At the r2SCAN level, α-tantalum hemicarbide shows a resistivity times mean free path, ρλ (in the basal plane) of 24.08 10⁻¹⁶ Ω m² and a resistivity times mean free path, ρλ (along c) of 19.72 10⁻¹⁶ Ω m².
According to PBEsol, Au2ZnGeTe4 in No. 121 has an elastic constant C33 of 66.62 GPa, an elastic constant C44 of 24.55 GPa, a Poisson's ratio (Hill average) of 0.365, a longitudinal speed of sound in a polycrystal of 3.208 km/s, a transverse speed of sound in a polycrystal of 1.478 km/s and an elastic Debye temperature of 160.4 K.
At the HSE06 level, La2RhPd in No. 123 (remark: doubtful) shows a mean Fermi velocity of 5.242 10⁵ m/s.
According to HSE06+D3(BJ), 1T-PdSe2 in P-3m1 has a density of states within about 0.2 eV of the Fermi level of 0.302 states/eV per atom and a mean Fermi velocity of 5.609 10⁵ m/s.
According to HSE06+D3(BJ), HfZrSe3Te in No. 156 (uniaxial strain ε = -0.75% along [1-100]) has a volume of 24.7 Å³/atom.
At the r2SCAN level, NaBaHgSb in No. 216 shows a calculated band gap of 1.13 eV.
At the SCAN+rVV10 level, AlPSiSe in No. 156 shows a mean electron mass of 0.48 m_e.
At the PBEsol level, La2Ni2GaAs in No. 187 shows a volume of 20.4 Å³/atom.
According to PBEsol, Ag2AlBS4 in No. 82 ((001) plane strained biaxially by +1.5%, remaining dimensions unchanged) (remark: without LO-TO splitting) has a top optical phonon of 592 cm-1.
At the HSE12+SOC level, MgYCuP2 in Cm shows a volume of 19.0 Å³/atom.
According to WC, Al3As2Sb in No. 31 has a calculated smallest direct gap of 0.630 eV.
According to r2SCAN, HgAlAsSe in No. 160 has a density of 6.167 g/cm³, a mean distance to the nearest neighbour of 2.458 Å, a lattice constant a of 4.131 Å, a lattice constant c of 20.85 Å and a mean distance from the Hg site to its 4 nearest neighbours of 2.671 Å.
Measurements on PbSe (rocksalt, Fm-3m) find a smallest direct gap of 0.29 eV (300 K). According to HSE06, PbSe in P4/nmm has a calculated smallest direct gap of 1.122 eV.
At the r2SCAN level, YCu2Si in No. 194 shows a volume of 16.5 Å³/atom.
At the AM05 level, RbBrF2 in No. 194 ((0001) biaxial strain, ε = +2%) shows an energy relative to the unstrained cell of 1.341 meV/atom and a mean in-plane stress, positive in tension of 0.368 GPa.
At the PBEsol level, SrAlSn3 in No. 107 shows an energy of formation of -0.29 eV/atom.
At the rMS-RPBEl level, Co2Zn2Ge in P-3m1 shows a volume of 13.4 Å³/atom.
According to WC, CuIn2PSe2 in I-4m2 (at 2 GPa) (remark: without LO-TO splitting) has a top optical phonon of 322 cm-1.
Measurements on MgSiN2 (Pna21) find a smallest direct gap of 6.35 eV (film, optical transmittance). According to HISS, orthorhombic magnesium silicon nitride ((100) biaxial strain, ε = +2.25%) has a calculated smallest direct gap of 6.583 eV.
At the PBEsol level, Ba6Bi2SbBr3 in C2/m (remark: doubtful) shows a mean electronic relative permittivity of 7.852 and a long-wavelength refractive index (mean over directions) of 2.802.
According to PBEsol+D3, CdIn2GeN4 in I-42m has a calculated band gap of 0.15 eV.
At the r2SCAN+D3(BJ)-ATM level, Hf3Ge3N8 in No. 166 shows a lowest optical phonon at the zone centre (negative if imaginary) of 97.40 cm⁻¹, a mean electronic relative permittivity of 7.661, a long-wavelength refractive index (mean over directions) of 2.768 and a birefringence (extraordinary less ordinary index) of -0.013.
At the HSE06+D3(BJ) level, HfZr4S3Se7 in P3m1 (+3% uniaxial strain along [11-20], other dimensions held) shows a calculated smallest direct gap of 1.508 eV.
According to r2SCAN, Ir5In in No. 189 (using the Pt5In cell parameters) has a resistivity from phonons at 300 K (in the basal plane) of 50.07 μΩ cm, a resistivity from phonons at 300 K (along c) of 25.63 μΩ cm, an electron-phonon coupling constant λ of 0.433 and an electrons' mean free path at 300 K of 3.646 nm.